First-principles data

| formula | symmetry | system | method | remark | theoretical minimum direct energy gap [eV] | measured |
|---|---|---|---|---|---|---|
| gamma-LiAlO₂ | - | - | PBE0 | - | 7.28 | - |
| KBiSe2 | R-3m | on the r2SCAN+rVV10 structure | DD-RSH-CAM with spin-orbit coupling | - | 1.70 | KBiSe2 (alloy, Fm-3m): band gap = 0.84 eV (diffuse reflectance) |
| CsB₃O₅ | #19 | on the r2SCAN structure | CAM-B3LYP | - | 10.33 | optical gap = 7.42 eV (absorption edge) |
| zinc-blende CuBr | - | - | HSE06+D3 | - | 2.22 | band gap = 3.0 eV (approximate) |
| beta-CdTeO₃ | - | - | r²SCAN+rVV10, corrected for spin-orbit coupling | - | 3.10 | - |
| Zn₂MoO₄(SeO₃) | #4 | - | HSEsol | - | 5.37 | - |
| cubic SrF2 | Fm-3m | on the r2SCAN structure | G0W0 from r²SCAN, plus r²SCAN's shift by spin-orbit coupling | - | 11.17 | - |
| neodymium orthoferrite (NdFeO₃) | - | - | vdW-DF2 | 4f levels left out | 0.60 | optical gap = 2.06 eV (orthorhombic) |
| CsCuZrS₃ | #63 | - | r²SCANh | - | 1.48 | band gap = 1.42 eV (diffuse reflectance) |
| ZrNiSn half-Heusler | - | - | rVV10 | - | 0.92 | smallest direct gap = 1.0 eV (half-Heusler, single crystal, optical reflectivity with Kramers-Kronig analysis) |
| BeAl₆O₁₀ | #14 | - | HSE06+D3 | - | 7.68 | - |
| Tl₂Cd₂(SO₄)₃ | #198 | - | HSEsol | - | 6.03 | - |
| Tl₃PS₄ | #62 | - | optB88-vdW | - | 1.96 | band gap = 2.2 eV (from P K emission and absorption edges, error 0.3 eV, X-ray emission and absorption) |
| K₃NaSn₃Se₈ | #125 | on the r2SCAN+rVV10 structure | LC-ωPBE | - | 7.11 | - |
| rock-salt NdN | - | - | HSE06+D3 | 4f levels left out | 0.57 | - |
| LaPdBi | #216 | - | B3LYP | - | 0.86 | - |
| ZrSe₃ | #11 | - | r²SCAN0 | - | 2.29 | - |
| EuIG (Eu₃Fe₅O₁₂) | - | - | r²SCAN0 | - | 4.44 | - |
| BN | #216 | - | r²SCAN0 | - | 11.90 | BN (hexagonal (layered), P63/mmc): smallest direct gap = 6.42 eV (film, 300 K, photocurrent excitation spectroscopy) |
| KCu₄AsS₄ | #4 | on the r2SCAN structure | B3LYP | it relaxed far from the starting structure | 2.73 | - |
| columbite CoNb₂O₆ | - | - | hybrid DFT (HSE06) | - | 3.82 | - |
| thorianite (ThO₂) | - | - | AM05 | - | 4.57 | band gap = 5.4 eV (fluorite (cubic), single crystal, spectroscopic ellipsometry) |
| spinel CdFe₂O₄ | - | - | revPBE | - | 0.66 | CdFe2O4 (alloy, Fd-3m): smallest direct gap = 2.1 eV (film, 130 nm, optical absorption) |
| Na₂ZnGe₂S₆ | #9 | on the r2SCAN structure | G0W0 from r²SCAN, plus r²SCAN's shift by spin-orbit coupling | - | 4.18 | band gap = 3.25 eV |